DFT results

Crystal & Space group & Case & Functional & Remark & Result & lab value \\
\hline
YSeS & P2$_{1}$/c & - & DFT (r2SCAN) & - & V/N 21.8 A^3/atom & - \\
Sr3Fe2O5Cl2 & I4/mmm & - & DFT-PBE & - & total magnetic moment per atom 0.83 μB/atom & - \\
ScYGe & Cmcm & - & DFT (r2SCAN) & - & V/N 23.5 A^3/atom & - \\
CoCaOS & P6$_{3}$mc & - & DFT (r2SCAN) & - & D$_{calc}$ 3.67 g/cc; energy above the lowest-energy combination of other phases -3 meV/atom; atomization energy per atom 5.02 eV per atom & - \\
cadmium metatantalate (CdTa$_{2}$O$_{6}$) & Cmc2$_{1}$ & - & DFT (r2SCAN) & - & theoretical direct gap E$_{g}$^dir 4.51 eV & - \\
VMgLiO$_{4}$ & Cmcm & - & DFT-PBE & - & V/N 11.1 A^3/atom & volume = 10.80 Å³/atom (293 K, diffraction) \\
LiSiON & Cc & - & hybrid DFT (HSE06) & - & V/N 9.8 A^3/atom & - \\
potassium pyrocarbonate (K$_{2}$C$_{2}$O$_{5}$) & Imm2 & - & DFT (r2SCAN) & - & total magnetic moment per atom 0.00 μB/atom & - \\
CNS$_{2}$F$_{5}$ & P$\bar{1}$ & - & r²SCAN+D4 & - & theoretical energy gap 3.57 eV & - \\
tetragonal TlInSe2 & I4/mcm & - & DFT-PBE & - & D$_{calc}$ 6.64 g/cc; energy above the lowest-energy combination of other phases -34 meV/atom; atomization energy per atom 2.92 eV per atom & density = 7.18 g/cm³ (tetragonal, single crystal, 293 K) \\
Nb$_{3}$LaO$_{6}$ & Cm & - & derived from G0W0 with the Bethe-Salpeter equation (from r²SCAN) & - & theoretical absolute difference between the optical band gap and 2.1 eV 0.19 eV & - \\
TcNiCdO$_{4}$ & Imma & - & r²SCAN+U & - & site magnetic moment (max.) 1.74 Bohr magnetons; J$_{s}$ 0.14 T; lowest energy among non-FM spin configurations, referenced to FM -48 meV per magnetic atom & - \\
ZnNa$_{2}$O$_{2}$ & Ibam & compare: structure & DFT-PBE & - & volume per atom (PBE) 13.75 A^3/atom; ΔE$_{f}$ (PBE) -1.342 eV per atom & ZnNa2O2 (phase not stated): formation enthalpy = -188 kcal/mol (298 K) \\
PbGeTe2 & R3m & - & DFT (r2SCAN) & - & G 17.1 GPa; Young's modulus E 44 GPa & - \\
Ni$_{2}$K$_{5}$F$_{12}$ & R$\bar{3}$m & - & r²SCAN+U & the magnetic order is undecided & site magnetic moment (max.) 0.59 Bohr magnetons; J$_{s}$ 0.04 T; absolute value of the spin polarization at E$_{F}$ 100 %; lowest energy among non-FM spin configurations, referenced to FM 1 meV per magnetic atom & - \\
PdMn$_{2}$Sr$_{2}$Sb$_{4}$ & P4mm & - & DFT (r2SCAN) & - & D$_{calc}$ 6.19 g/cc; energy above the lowest-energy combination of other phases 25 meV/atom; atomization energy per atom 3.44 eV per atom; D(E$_{F}$) 0.34 per eV per atom & - \\
GaInZnS$_{4}$ & R3m & - & a fit to the RPA's screening (on r²SCAN's bands) & - & screening parameter μ 1.26 Å⁻¹ & - \\
orthorhombic CaZrO3 & Pnma & - & hybrid DFT (HSE06) & - & heat of formation -3.42 eV per atom & formation enthalpy = -1776 kJ/mol (powder, 298.15 K, hydrofluoric acid solution calorimetry) \\
SnRb$_{2}$I$_{4}$Cl$_{2}$ & I4/mmm & - & DFT (r2SCAN) & - & V/N 39.7 A^3/atom & - \\
Ba(N3)2 & P21/m & - & r²SCAN+rVV10 & - & D$_{calc}$ 3.31 g/cc; energy above the lowest-energy combination of other phases 55 meV/atom; atomization energy per atom 4.72 eV per atom & density = 3.22 g/cm³ \\
CuS$_{6}$ & C2 & - & DFT-PBE & - & heat of formation 0.02 eV per atom & - \\
molybdenum mononitride (MoN) & P6$_{3}$mc & NSP calculation & DFT (r2SCAN) & - & D$_{calc}$ 8.45 g/cc; atomization energy per atom 5.59 eV per atom; D(E$_{F}$) 0.351 per eV per atom & MoN (phase not stated): density = 9180 kg/m³ \\
SnLi$_{2}$S$_{3}$ & C2/c & - & an optimally tuned hybrid with spin-orbit coupling & - & theoretical energy gap 2.75 eV & band gap = 2.38 eV (monoclinic) \\
zinc metaphosphate (ZnP$_{2}$O$_{6}$) & C2 & - & G0W0 with the Bethe-Salpeter equation (from r²SCAN) & - & lowest direct exciton energy (G0W0+BSE) 7.69 eV; theoretical exciton binding energy included in the optical gap 1.09 eV & - \\